Formula	Symmetry	Method	Result	lab value
BiAsTeSe2	R3m, No. 160	r2SCAN+rVV10	theoretical bandgap energy 0.8 eV	-
WLi4O5	Cm, No. 8	r2SCAN+U	theoretical minimum vertical gap between the valence and conduction bands 3.53 eV	WLi4O5 (P-1): optical gap 4.12 eV (powder, absorption onset in UV-Vis diffuse reflectance)
Ca2SrI6	P-31m, No. 162	PBEsol's harmonic phonons, and in part a learned potential's expansion of a structure that it relaxed and DFT didn't	zero-point renormalization of the band gap -145 meV; band gap renormalization at 300 K relative to the static lattice -324 meV; dE_g/dT near 300 K -0.826 meV/K	-
HgXe3	P63/mmc	HSE06 hybrid DFT	theoretical bandgap energy 5.3 eV	-
diaspore (AlO2H)	Pnma, No. 62	r2SCAN meta-GGA	ΔHf -2.5 eV per atom	formation enthalpy -999.4 kJ/mol, or -2.59 eV/atom (diaspore, 298.15 K)
ZrSe2Cl2	C2/m, No. 12	r2SCAN+rVV10	magnetic moment per atom 0.0 μB/atom	-
SnHgLi2Se4	I-42m, No. 121	HSE06 hybrid DFT	theoretical bandgap energy 1.8 eV	SnHgLi2Se4 (Pmn21): band gap 1.93 eV (single crystal)
CoSc3O6	R3	r2SCAN+rVV10	average volume per atom 11 Å^3/atom	-